Computed values

At the DFT-PBEsol level, Sr3TaNb2O9 [P-3m1] shows an enthalpy of formation of -2.95 eV/atom.

According to DFT-PBEsol, nitrogen-site oxygen (site 2 of 2) in delta-MoN [P63mc, No. 186] (dopant: O, 4.17%) has a DOS near E_F (about ±0.4 eV) of 0.391 states/eV per atom.

At the PBE+D3(BJ) level, an atomically thin sheet of tin magnesium oxide (Sn3MgO4) [Amm2, No. 38] (2 ML) shows a ⟨d_NN⟩ of 2.110 Å, a geometric thickness (center to center of the outermost atoms) of 7.135 Å and an average interlayer distance d of 4.685 Å.

According to DFT-PBEsol, oxygen-site nitrogen (next to 2 W) in ruthenium tungsten oxide (RuWO5) [Amm2, No. 38] (with 20% nitrogen and +0.75% equibiaxial strain parallel to (100) in the ordered crystal's frame) has a unit-cell edge length a of 3.730 Å, a b-axis lattice constant of 3.933 Å, a c of 12.37 Å, a ⟨d_NN⟩ (dopant site, 2-fold coordination) of 1.883 Å and a relative variation of the volume per atom of 0.152 %.

According to DFT-PBEsol, a neutral hydrogen interstitial defect in sodium aluminum silicide (NaAlSi) [P4/nmm, No. 129] (24-atom supercell) (remark: doubtful: the average over energy may be far from the value at the Fermi level itself, and can even change the other way) has a DOS near E_F (about ±0.4 eV) of 0.175 states/eV per atom.

According to PBE+D3(BJ), an atomically thin sheet of WSSe [R3m, No. 160] (thickness 1 layer) (remark: doubtful) has an E_vac − E_CBM of 3.95 eV.

According to DFT (LDA), the (100) face of Co2Al5 intermetallic [C2/m, No. 12] (11.1 Å slab) has a computed energy band gap of 0.00 eV.

According to DFT (LDA), face-centered cubic Ir has an atomic volume of 13.8 Å3/atom. In experiments on it, the volume is 14.15 Å³/atom (diffraction).

At the rigid-ion Morse (force field) level, ilmenite-type MgSnO3 [R-3, No. 148] shows a polycrystalline shear modulus in the Voigt-Reuss-Hill approximation of 68.89 GPa, a polycrystalline Young's modulus (Hill) of 179.2 GPa, a C11 of 286.4 GPa, a C12 of 115.7 GPa, a C13 of 84.25 GPa and a C33 of 225.7 GPa.

At the DFT-PBE level, PtNiSi2 [P4mm] shows a DOS near E_F (about ±0.2 eV) of 0.258 states/eV per atom and an average Fermi velocity of 5.710 10⁵ m/s.

At the RPBE level, the TaSi3C4 (11-20) surface [P3m1, No. 156] (6.3 Å slab) (remark: doubtful: it includes the strain energy of another functional's geometry) shows a surface energy σ of 2.06 J/m^2.

According to DFT-PBEsol, the CuSbS2 (100) surface [Pmn21, No. 31] (3.9 Å slab) (remark: doubtful) has a DOS near E_F (about ±0.2 eV) of 0.088 states/eV per atom.

According to DFT-PBE, the (11-20) surface of InGa2Sb2Bi [P3m1] (8.9 Å film) (remark: doubtful: it includes the strain energy of another functional's geometry) has a surface energy σ of 0.35 J/m^2.

At the PET-MAD-S 1.6 (machine-learned potential) level, ordered Sc0.75Al0.25N [C2/m, No. 12] shows an atomic volume of 10.6 Å3/atom.

According to DFT-PBEsol, the (110) face of Fe2PtPd intermetallic [Pmmm, No. 47] (6.5 Å slab) has a surface energy σ of 2.05 J/m^2.

At the PET-OMAD-S (machine-learned potential) level, Al2NP [P3m1, No. 156] shows a polycrystalline shear modulus in the Voigt-Reuss-Hill approximation of 45.12 GPa, a polycrystalline Young's modulus (Hill) of 119.2 GPa, a C11 of 166.3 GPa, a C12 of 76.52 GPa, a C13 of 66.82 GPa and a C33 of 264.2 GPa.

According to DFT-r2SCAN, Ga substituting for Ge in a sheet of GeTe (5.56% Ga) has a vacuum work function of 4.15 eV.

At the DFT-PBE level, the hexagonal close-packed Ru (0001) surface (8.5 Å slab) shows a DOS near E_F (about ±0.2 eV) of 1.267 states/eV per atom.

At the PET-OMAD-S (machine-learned potential) level, Be3Mg intermetallic [P-6m2, No. 187] shows a polycrystalline shear modulus in the Voigt-Reuss-Hill approximation of 62.34 GPa, a polycrystalline Young's modulus (Hill) of 146.3 GPa, a C11 of 137.2 GPa, a C12 of 44.98 GPa, a C13 of 33.70 GPa and a C33 of 175.7 GPa.

According to SevenNet-0 (machine-learned potential), α-quartz BeF2 has an enthalpy of formation of -3.24 eV/atom. When it is measured, the formation enthalpy is -1026.8 kJ/mol (quartz type, 298 K).

At the DFT-PBEsol level, cubic BaSnO3 [Pm-3m, No. 221] shows a unit-cell edge length a of 4.123 Å, a D_calc of 7.202 g/cm3, a ⟨d_NN⟩ of 2.232 Å and an average bond length from Ba to its 12 closest atoms of 2.916 Å. In the lab, it shows a = 4.123 Å (powder X-ray diffraction) and a density of 7.24 g/cm³.

According to PET-OMAD-S (machine-learned potential), a neutral vacant silicon site in ordered PtGe0.5Si0.5 [Pmma, No. 51] (32-atom cell, chemical potentials of the pure elements) has a defect formation enthalpy ΔH_f of 1.51 eV.

According to DFT-PBEsol, molybdenum niobium arsenide (MoNbAs2) [P-3m1, No. 164] has an atomic volume of 16.4 Å3/atom.

According to PET-OMAD-S (machine-learned potential), neutral antisite phosphorus on the ruthenium sublattice in lanthanum ruthenium phosphide (LaRu2P2) [I4/mmm, No. 139] (25-atom cell, chemical potentials of the pure elements) has a defect formation enthalpy ΔH_f of 2.24 eV.